PET-OMAD-S (machine-learned potential) gives the cobalt nickel silicide CoNiSi2 in P2_1 (-2% strain applied along the [100] axis) an average volume per atom of 10.7 Å³ per atom. LAK predicts that the barium strontium zirconium oxide BaSrZr2O6 in Pmm2 (+2.4% strain applied along the [001] axis) (remark: doubtful) has a hole eff. mass (directional harmonic avg.) of 1.801 m_0. DFT-PBEsol gives the yttrium gallium nitride YGaN2 in P-3m1 a theoretical min. direct gap of 0.599 eV. DFT-PBEsol gives Cd3SeTe2 in Imm2 a longest Se bond length in the first coordination shell of 2.664 Å. DFT (LDA) gives the tin oxide SnO2 in P3_221 an average volume per atom of 14.2 Å³ per atom. Experiment gives SnO2 (P42/mnm) a volume of 11.97 Å³/atom (diffraction). DFT-PBEsol gives a 2D slab of niobium sulfide NbS2 (biaxial strain ε∥ = +1%) a DOS at the Fermi level of 0.909 states/eV per atom, an energy difference ΔE with respect to the unstrained lattice of 2.694 meV/atom and an average in-plane stress (tensile positive) of 1.450 N/m. DFT-PBEsol predicts that MnFe3Ni4 in P2/m has a cell length a of 4.317 Å, a unit cell dimension b of 2.462 Å, a c of 8.206 Å, a ρ of 8.823 g/cm³, an average nearest-neighbor distance ⟨dNN⟩ of 2.461 Å and an angle between the a and c axes of the conventional cell of 99.29 °. PET-MAD-S 1.6 (machine-learned potential) gives TiSi2N4 in I-42d an average volume per atom of 10.5 Å³ per atom. SevenNet-l3i5 (machine-learned potential) gives Co4GeSi3 in P2_1 ([100]–[010] shear strain: +4.5%) an energy difference ΔE with respect to the unstrained lattice of 6.302 meV/atom and a shear stress of 3.951 GPa. DFT-PBEsol gives the platinum nickel germanide PtNiGe2 in P2_1/m an average volume per atom of 14.7 Å³ per atom. DFT-PBEsol predicts that Co3NiGeSi3 in R3 (+2.25% shear strain between [11-20] and [1-100]) has a density of electronic states g(E) within roughly 0.2 eV on either side of the Fermi level of 0.392 states/eV per atom, an energy difference ΔE with respect to the unstrained lattice of 1.919 meV/atom and a shear stress of 2.470 GPa. GFN1-xTB (tight binding) predicts that a 2D slab of TiWS2Se2 has a density of electronic states g(E) within roughly 0.2 eV on either side of the Fermi level of 0.394 states/eV per atom. optB88-vdW predicts that GeSSe in P2/m has a lowest optical-branch frequency at the BZ center (negative for an imaginary mode) of 72.75 1/cm. GFN1-xTB (tight binding) gives rock-salt PbSe in Fm-3m (+1% biaxial strain in the (111) plane) an energy difference ΔE with respect to the unstrained lattice of 1.347 meV/atom and a mean in-plane stress σ∥ (positive = tensile) of 0.806 GPa. DFT-PBE predicts that Ga5P2As3 in R3m has an average volume per atom of 22.8 Å³ per atom. GFN1-xTB (tight binding) gives GaAl5As6 in Pmm2 (+2% uniaxial strain along [010], other dimensions held) an energy difference ΔE with respect to the unstrained lattice of 2.875 meV/atom and a tension-positive uniaxial stress of 2.038 GPa. PBE+U gives NbMn7O12 in Cm a largest on-site spin moment of 4.670 Bohr magnetons. DFT (r2SCAN) gives WVS2Te2 in P-6m2 a magnetization M of 0.17 Bohr magnetons per atom. hybrid DFT (HSE06) predicts that a 2D slab of indium telluride In2Te3 (remark: doubtful: this k-mesh is coarse for a metal) has a WF of 5.71 eV. DFT-PBEsol gives the magnesium tantalum oxide MgTa2O6 in P4_2/mnm (+0.8% strain applied along the [001] axis) a hole eff. mass (directional harmonic avg.) of 1.915 m_0, an energy difference ΔE with respect to the unstrained lattice of 0.665 meV/atom and a tension-positive uniaxial stress of 2.557 GPa. DFT-PBEsol predicts that YBa2Cu3O7 in Pmmm has a cell length a of 3.786 Å, a unit cell dimension b of 3.860 Å, a c of 11.50 Å, a ρ of 6.580 g/cm³ and an average nearest-neighbor distance ⟨dNN⟩ of 2.066 Å. When YBa2Cu3O7 (Pmmm) is measured, a = 3.814, b = 3.881, c = 11.639 Å (diffraction, on the paper's own axes) and the density is 6.383 g/cm³ (theoretical density from x-rays, x-ray density). DFT-PBEsol gives Pd3NiGe2Si2 in Pm (ε_biax = +1% in the (001) plane) a longest Pd bond length in the first coordination shell of 2.934 Å and an out-of-plane strain normal to (001) of -1.062 %. DFT-PBEsol predicts that B2 CsCl (2 GPa) has an average ε∞ of 3.156, a zero-frequency electronic refractive index (directional average) of 1.776 and a birefringence n∥ − n⊥ relative to the optic axis of 0.000. As measured, CsCl (Pm-3m) at ambient pressure has an electronic permittivity of 2.62 (square of refractive index) and a refractive index of 1.712 (at 300 nm). DFT (r2SCAN) predicts that the lithium gold fluoride LiAuF6 in R-3 (ε_biax = -0.8% in the (0001) plane) has a lowest optical-branch frequency at the BZ center (negative for an imaginary mode) of 127.9 1/cm.